Benchmark for SrVO2(SeO3)F (Pbca)

Volume
- calculated, DFT (r2SCAN): 14.1 Å³/atom
- measured: 14.10 Å³/atom (293 K, diffraction)